Computed values

At the PET-MAD-S 1.6 (machine-learned potential) level, ZnPb4SSe4 (Imm2) (remark: without LO-TO splitting) shows a top optical phonon of 196 cm-1.
At the HSE06 level, Ti3Au (P4/mmm) (-1% biaxial strain in the (001) plane) (remark: without LO-TO splitting) shows a top optical phonon of 266 cm-1.
At the PET-OMat-S (machine-learned potential) level, ZnSiAs2 (R3m) (at 1.5 GPa) (remark: without LO-TO splitting) shows a top optical phonon of 428 cm-1.
According to PBEsol, Rb2TlInO4 (P2/m) (+1% biaxial strain in the (010) plane) (remark: without LO-TO splitting) has a top optical phonon of 443 cm-1.
According to r²SCAN, Sr₂CdBi₂ (Cmc2₁) (remark: without LO-TO splitting) has a top optical phonon of 144 cm-1.
At the rVV10 level, WMo₂STe₃Se₂ (Cm) (-3% biaxial strain in the (001) plane) (remark: without LO-TO splitting) shows a top optical phonon of 365 cm-1.
According to PET-OMat-S (machine-learned potential), Pd2Cu2Zn (I4/mmm) (on the lattice of Pd2Au2Zn) (remark: without LO-TO splitting) has a top optical phonon of 140 cm-1.
At the GAM level, ordered Hg₀.₇₅Zn₀.₂₅S (I-42m) (remark: without LO-TO splitting) shows a top optical phonon of 264 cm-1.
According to r²SCAN, Pb3CdS2Se2 (R3m) (-1.5% uniaxial strain along [11-20]) (remark: without LO-TO splitting) has a top optical phonon of 236 cm-1.
At the r²SCAN level, RhAl₃ (Cmcm) (remark: without LO-TO splitting) shows a top optical phonon of 400 cm-1.
At the SevenNet-l3i5 (machine-learned potential) level, ScNaSSe (R3m) (remark: without LO-TO splitting) shows a top optical phonon of 312 cm-1.
At the MACE-MPA-0+D3(BJ) (machine-learned potential) level, HfS3 (P21/m) (+5.4% shear strain between [100] and [010]) (remark: without LO-TO splitting) shows a top optical phonon of 482 cm-1. As measured, unstrained HfS3 (monoclinic P2_1/m, P21/m) has a highest zone-centre phonon of 524 cm⁻¹ (single crystal, 300 K, Raman).
According to GFN1-xTB (tight binding), In₆NP₄As (P3m1) (at 0.5 GPa) (remark: without LO-TO splitting) has a top optical phonon of 408 cm-1.
At the EAM (force field) level, TiNiCu (I4mm) (remark: doubtful: it relaxed to a cell whose proportions differ from the given one's by over 8%; without LO-TO splitting) shows a top optical phonon of 271 cm-1.
According to PET-OMat-S (machine-learned potential), Ni2AuGa (P4/mmm) (+1.2% biaxial strain in the (001) plane) (remark: without LO-TO splitting) has a top optical phonon of 226 cm-1.
At the LDA level, SiGe (Fmmm) (at 1 GPa) (remark: without LO-TO splitting) shows a top optical phonon of 498 cm-1. Experiment gives Si0.5Ge0.5 (diamond-type random alloy, Fd-3m) a highest zone-centre phonon of 490 cm⁻¹ (film, 300 K, Raman scattering).
According to PET-OMat-S (machine-learned potential), ZrTiGe₂O₈ (Immm) (at 10 GPa) (remark: without LO-TO splitting) has a top optical phonon of 834 cm-1.
At the MACE-MPA-0 (machine-learned potential) level, Ca₂Cu₂PAs (P-6m2) (+0.8% uniaxial strain along [1-100]) (remark: without LO-TO splitting) shows a top optical phonon of 246 cm-1.
At the rVV10 level, BiIn3Se6 (Pm) (remark: without LO-TO splitting) shows a top optical phonon of 195 cm-1.
At the PBEsol level, HfNbSi2CGe3 (Cm) (remark: without LO-TO splitting) shows a top optical phonon of 626 cm-1.
According to PET-MAD-S 1.6 (machine-learned potential), In₄Al₃P₆Bi (Cm) (remark: without LO-TO splitting) has a top optical phonon of 430 cm-1.
At the HSE06 level, LaFeF₆ (Fm-3m) (remark: without LO-TO splitting) shows a top optical phonon of 610 cm-1.
According to rev-vdW-DF2, ZrAuIn₂ (P4/mmm) (remark: without LO-TO splitting) has a top optical phonon of 195 cm-1.
According to SevenNet-0 (machine-learned potential), LaNiAgGa (R3m) (on the lattice of LaNiCuGa) (remark: without LO-TO splitting) has a top optical phonon of 225 cm-1.
According to SevenNet-0 (machine-learned potential), BaHfSb2O8 (P-3m1) (remark: without LO-TO splitting) has a top optical phonon of 882 cm-1.
At the PET-OMAD-S (machine-learned potential) level, rhombohedral BaBiO₃ (+1.12% shear strain between [1-100] and [0001]) (remark: doubtful: the cells may differ in a second way, such as a distortion that only some of them made, so their differences needn't come from the stated change; without LO-TO splitting) shows a top optical phonon of 485 cm-1. Measurements on unstrained BaBiO3 (breathing-distorted perovskite, C2/m) find a highest zone-centre phonon of 565 cm⁻¹ (Raman scattering).
At the PET-OMAD-S (machine-learned potential) level, CaBiN (Pmmn) (remark: without LO-TO splitting) shows a top optical phonon of 531 cm-1.
At the HSE06 level, LuIr₄Au (F-43m) (on the lattice of LuNi4Au) (remark: without LO-TO splitting) shows a top optical phonon of 397 cm-1.
According to EAM (force field), Co₇Ag (Fm-3m) (on the lattice of Co7Cu) (remark: without LO-TO splitting) has a top optical phonon of 350 cm-1.
According to MACE-MPA-0 (machine-learned potential), CsTlLi₂Sn₂S₄ (Cm) (remark: without LO-TO splitting) has a top optical phonon of 418 cm-1.
At the r²SCAN level, NaSe3 (Imm2) (remark: without LO-TO splitting) shows a top optical phonon of 284 cm-1.
At the PBEsol level, In₃Al₂P₂As₃ (R3m) (-0.5% biaxial strain in the (0001) plane) (remark: without LO-TO splitting) shows a top optical phonon of 428 cm-1.